First-principles data

Formula, Symmetry, Case, Functional, Remark, Result, experiment
Sc4AlGa3, "Cm, No. 8", P = 20 GPa, r2SCAN, -, lowest ω_opt(Γ) (< 0 if imaginary) -45.75 cm⁻¹, -
TiZn2, "P-62m, No. 189", -, PBEsol, -, E_f -0.19 eV atom⁻¹, -
NbS2, R-3m, -1% biaxial strain in the (0001) plane, r2SCAN, -, average DOS within approximately ±0.2 eV of the Fermi level 0.578 states/eV per atom; average Fermi velocity 4.549 10⁵ m/s, -
NaCl-type GaTe, -, +2.25% (001) biaxial strain, PBEsol+SOC, -, average DOS within approximately ±0.2 eV of the Fermi level 0.426 states/eV per atom; average Fermi velocity 10.56 10⁵ m/s, -
RbKNaP, "P63mc, No. 186", -, r2SCAN, -, computed lowest direct band-gap energy E_dir 0.712 eV, -
LaRuCuB2, I-4m2, -, r2SCAN, -, average DOS within approximately ±0.2 eV of the Fermi level 0.428 states/eV per atom; direction-averaged ω_p 4.060 eV; ab-plane unscreened plasma frequency 3.648 eV; c-axis unscreened plasma energy 4.779 eV; ρ × λ (directional average) 15.04 10⁻¹⁶ Ω m²; ρλ figure of merit for basal-plane transport 19.10 10⁻¹⁶ Ω m², -
Al4BNPAs3, "Cm, No. 8", -, r2SCAN, -, average distance from the B site to its 4 nearest neighbors 2.087 angstrom, -
In3PO7, R3m, -, PBEsol, -, volume 13.9 Å³ per atom, -
RhPd, "I41/amd, No. 141", -, PET-OMat-S (machine-learned potential), without LO-TO splitting, highest phonon wavenumber at q = 0 (without LO–TO splitting) 226 cm⁻¹, -
NiPtSb2, "P-3m1, No. 164", -, LDA, -, E_f -0.39 eV atom⁻¹, -
Al4As3Sb, P3m1, on the lattice of Ga4As3Sb, r2SCAN, without LO-TO splitting, highest phonon wavenumber at q = 0 (without LO–TO splitting) 384 cm⁻¹, -
LaCuGe3, "I4mm, No. 107", -, r2SCAN, -, E_f -0.44 eV atom⁻¹, -
Ag2O3, "Fdd2, No. 43", -, r2SCAN, -, volume 12.5 Å³ per atom, volume 12.36 Å³/atom (diffraction)
costibite CoSbS, "Pmn21, No. 31", -, PBEsol, -, E_f -0.46 eV atom⁻¹, -
LiScI4, "P2/m, No. 10", -, PET-OMAD-S+D3(BJ) (machine-learned potential), without LO-TO splitting, highest phonon wavenumber at q = 0 (without LO–TO splitting) 292 cm⁻¹, -
LaHg3Al, I4mm, -, rMS-RPBEl, -, volume 24.1 Å³ per atom, -
Ca2HgNBi, P4/mmm, -, TM, -, E_f -0.59 eV atom⁻¹, -
Ba3MgAg2, P4/mmm, on the lattice of Ca3MgAg2, r2SCAN, -, out-of-plane (c-axis) ρλ product 12.03 10⁻¹⁶ Ω m², -
Mn3VSe8, "P-3m1, No. 164", -, r2SCAN+rVV10, -, magnetic moment per atom 0.85 μB/atom, -
Pb6CdSe7, "I4/mmm, No. 139", -, r2SCAN, -, hole effective mass m_h* harmonically averaged over directions 0.210 m₀, -
Ni2CuIn, "P4/mmm, No. 123", -, LDA, -, lowest ω_opt(Γ) (< 0 if imaginary) 127.5 cm⁻¹, -
Ag5BrI4, "I4/mmm, No. 139", +2% (110) biaxial strain, DSH+SOC, -, computed lowest direct band-gap energy E_dir 3.477 eV, -
BrF5, Cmc21, at 3 GPa, HSE06+D3(BJ), -, lowest ω_opt(Γ) (< 0 if imaginary) -45.82 cm⁻¹, -
NiGaO3, P63/mmc, +0.5% biaxial strain in the (11-20) plane, PBEsol, -, magnetic moment per atom 0.20 μB/atom, -
PdAuAgIn, P42/mmc, -, SevenNet-0 (machine-learned potential), -, B_0 114 GPa, -
MgPb2S3, "Immm, No. 71", -, PBEsol, -, B_0 63 GPa, -
Ga2AlTe3, C2/m, -2.4% uniaxial strain along [010], rVV10, -, volume 31.3 Å³ per atom, -
TaRhP, "P-62m, No. 189", -, revTPSS, -, E_f -0.84 eV atom⁻¹, -
HfAuPtZn, "F-43m, No. 216", -, HSE06, -, computed energy band gap 0.00 eV, -
AgCuTl2Te4, "I-4, No. 82", -, r2SCAN, without LO-TO splitting, highest phonon wavenumber at q = 0 (without LO–TO splitting) 160 cm⁻¹, -
MgO, R-3m, -, DD-r2SCANH, -, computed lowest direct band-gap energy E_dir 7.822 eV, "MgO (rocksalt, Fm-3m): band gap 7.67 eV (direct)"
RhAsTe, "Pmn21, No. 31", -, LDA, -, volume 19.9 Å³ per atom, -